orthorhombic CsCu₂Cl₃ (Cmcm, orthorhombic), +3% isotropic strain within the (001) plane / r²SCAN / lattice parameter along the a axis: 10.11 Å / b: 12.58 Å / length of lattice vector c: 5.143 Å / volumetric mass density: 3.722 g/cc / mean nearest-neighbor separation: 2.522 Å / d_min(Cs–first shell): 3.548 Å; vs experiment: CsCu2Cl3 (Cmcm): a = 9.498, b = 11.887, c = 5.594 Å (diffraction, on the paper's own axes)
Ge2BiGaS5 (P3m1), at 6 GPa / rev-vdW-DF2 / lattice parameter along the a axis: 3.710 Å / length of lattice vector c: 14.51 Å / volumetric mass density: 5.607 g/cc / mean nearest-neighbor separation: 2.571 Å / d_min(S–first shell): 2.398 Å / longest S–X distance (X = first-shell neighbor): 2.931 Å
tetragonal BaPbNb₂O₆ (P4mm, tetragonal) / PBEsol / lattice parameter along the a axis: 5.753 Å / length of lattice vector c: 4.054 Å / volumetric mass density: 7.751 g/cc / mean nearest-neighbor separation: 2.176 Å / d_min(Nb–first shell): 2.018 Å / longest Nb–X distance (X = first-shell neighbor): 2.036 Å
Si4C3Ge (P3m1) / rVV10 / lattice parameter along the a axis: 3.068 Å / length of lattice vector c: 13.49 Å / volumetric mass density: 3.337 g/cc / mean nearest-neighbor separation: 1.969 Å
Ba2AlTaSe6 (P4/mmm), at 3 GPa / PBE / lattice parameter along the a axis: 5.038 Å / length of lattice vector c: 10.09 Å / volumetric mass density: 6.200 g/cc / mean nearest-neighbor separation: 2.702 Å / d_min(Ba–first shell): 3.432 Å / longest Ba–X distance (X = first-shell neighbor): 3.703 Å
Fe8Co7Ni (P4/mmm), +1% biaxial strain in the (001) plane / PBE / lattice parameter along the a axis: 2.875 Å / length of lattice vector c: 22.37 Å / volumetric mass density: 8.243 g/cc / mean nearest-neighbor separation: 2.465 Å / d_min(Co–first shell): 2.451 Å / longest Co–X distance (X = first-shell neighbor): 2.474 Å
Rb2SrSnIBr5 (Pmmm) / PBEsol / lattice parameter along the a axis: 5.798 Å / b: 6.110 Å / length of lattice vector c: 11.65 Å / volumetric mass density: 3.636 g/cc / mean nearest-neighbor separation: 3.133 Å / d_min(Rb–first shell): 3.974 Å
trigonal SnSi₅C₆ (P3m1, trigonal), +3% [0001] uniaxial strain / PBEsol / lattice parameter along the a axis: 3.150 Å / length of lattice vector c: 16.05 Å / volumetric mass density: 3.989 g/cc / mean nearest-neighbor separation: 1.930 Å / d_min(Si–first shell): 1.875 Å / longest Si–X distance (X = first-shell neighbor): 1.934 Å
hexagonal Ca₂Cd₂AlAs (P6̄, hexagonal), +1% isotropic strain within the (0001) plane / PBEsol / lattice parameter along the a axis: 7.510 Å / length of lattice vector c: 8.588 Å / volumetric mass density: 4.832 g/cc / mean nearest-neighbor separation: 2.886 Å / d_min(Al–first shell): 2.749 Å / longest Al–X distance (X = first-shell neighbor): 3.160 Å
monoclinic Pt₂S₂SeTe (Cm, monoclinic), -1% [010] uniaxial strain / PBE+D3(BJ) / lattice parameter along the a axis: 11.69 Å / b: 3.711 Å / length of lattice vector c: 11.79 Å / volumetric mass density: 9.303 g/cc / mean nearest-neighbor separation: 2.471 Å / d_min(S–first shell): 2.391 Å
trigonal MgZnO₂ (P3m1, trigonal), -0.75% [112̄0] uniaxial strain / PBE / lattice parameter along the a axis: 3.298 Å / length of lattice vector c: 15.69 Å / volumetric mass density: 4.121 g/cc / mean nearest-neighbor separation: 1.994 Å / d_min(Mg–first shell): 1.980 Å / longest Mg–X distance (X = first-shell neighbor): 2.002 Å
α-V₂O₅ / r²SCAN / lattice parameter along the a axis: 3.550 Å / b: 11.59 Å / length of lattice vector c: 4.271 Å / volumetric mass density: 3.438 g/cc / mean nearest-neighbor separation: 1.697 Å / d_min(O–first shell): 1.590 Å; vs experiment: a = 11.52 Å (oP14, on the paper's own axes), density 3.35 g/cm³ (orthorhombic, theoretical density)